Computed values

Ca₈Al₁₁NiO₂₆ (space group P-4) by HSE06 -> calculated largest Eg near the Fermi energy 3.872 eV, calculated E_gap (HOMO-LUMO) 3.872 eV, highest spin moment of any atom 2.089 Bohr magnetons
Rb₇Au₅O₂ (space group Immm), point defect F_O, 1 in every 4 substituted by LDA (remark: doubtful: it includes the strain energy of another functional's geometry) -> substitutional energy -0.61 eV
double perovskite La₂NiPtO₆, neutral point defect Va_La, 40-atom supercell by PBEsol -> net spin magnetisation per cell 5.014 Bohr magnetons, highest spin moment of any atom 1.237 Bohr magnetons
Mg6AuBi2 (space group P-62m), (10-10) surface, 19.8 Å film by r²SCAN+SOC -> calculated bandgap 0.00 eV
L12 FePt₃ (space group Pm-3m) by r²SCAN+SOC (remark: not the ground state) -> N(E) within ~0.4 eV of EF 0.835 states/eV per atom, highest spin moment of any atom 3.514 Bohr magnetons, largest magnitude of the atomic orbital moment μL 0.078 Bohr magnetons; vs experiment: ordered moment = 3.3 μB (for Fe, neutron diffraction)
Ag₃Cu₂Al₃ (space group P3m1) by LDA -> N(E) within ~0.4 eV of EF 0.310 states/eV per atom
NiAs-type titanium monosulfide, point defect Ru_Ti, 1 in every 18 substituted by OFR2 -> N(E) within ~0.4 eV of EF 0.686 states/eV per atom
NbCoP (100) surface (space group Pnma), 6.1 Å slab by r2SCAN -> E_surf 2.74 J/m^2
Ba₄Ag₂N, (010)-oriented film, ~12 Å thick, indexed on the ordered crystal's axes by PBEsol -> N(E) within ~0.2 eV of EF 0.868 states/eV per atom
Ni₂AgTe₃ (space group P-3m1), point defect I_Te, 1 in every 18 substituted by r²SCAN+rVV10 -> N(E) within ~0.4 eV of EF 0.260 states/eV per atom
HfPd₆Al (space group P4/mmm), point defect Zn_Pd (next to 4 Hf and 8 Pd), 1 in every 24 substituted by r2SCAN -> lattice parameter a 3.971 Å, unit cell dimension c 7.676 Å, mean distance between the dopant and its 12 nearest neighbours 2.786 Å, relative change in volume per atom -0.182 %
ZrTeS₄ (space group C2/m), 2D sheet, 5-layer-thick film by MS-B86bl -> E_vac − E_CBM 4.57 eV
platinum monoboride (PtB) (space group I4/mmm), (100)-oriented surface, 7.6 Å slab by TM -> work function Φ 5.07 eV
Mg₄Pd₂Ag₃ (space group P-3m1) by PBEsol (remark: without LO-TO splitting) -> ω_max(Γ) 287 cm^-1
MoMnFeAl (space group F-43m), Ti substituting for Mn, 1 in 8 by r2SCAN -> lattice parameter a 6.057 Å, mean distance between the dopant and its 8 nearest neighbours 2.646 Å, relative change in volume per atom 12.99 %
Ti₄FeZn (110) surface (space group P4/mmm), 4.2 Å slab by PBEsol+SOC -> N(E) within ~0.2 eV of EF 1.173 states/eV per atom, highest spin moment of any atom 0.531 Bohr magnetons, largest magnitude of the atomic orbital moment μL 0.009 Bohr magnetons
Cd2MgS3 (space group Cc) by r2SCAN -> ΔHf -1.08 eV/atom
WMo6 (space group I4/mmm), Nb substituting for Mo (site 3 of 3), 16.7% Nb by r²SCAN-L -> N(E) within ~0.4 eV of EF 0.538 states/eV per atom
BaLaNO (11-20) surface (space group R3m), 11.3 Å slab by HISS -> E_vac − E_CBM 0.93 eV
Ba₂Au₄ZnGe₃ (space group P-4m2), neutral point defect Zn_Au (site 2 of 3), 30-atom supercell by r²SCAN+SOC -> N(E) within ~0.4 eV of EF 0.399 states/eV per atom
Zr₈Ti₁₅VMo₈ (space group I4mm) by HSE06 -> N(E) within ~0.4 eV of EF 1.043 states/eV per atom
CuBiSeTe (space group R-3m), 2D sheet, 2-layer-thick film by rev-vdW-DF2 -> E_vac − E_CBM 4.87 eV
ordered CdS₀.₆Se₀.₂Te₀.₂ (100) surface (space group Imm2), 6.4 Å slab by HSE06 -> calculated bandgap 1.94 eV
Mg₄Ag₂Au₄InHg (space group P2/m) by r²SCAN+SOC (remark: doubtful: it includes the strain energy of another functional's geometry) -> mixing energy relative to Mg₄Ag₆InHg and Mg₄Au₆InHg in the P2/m structure -43.16 meV/atom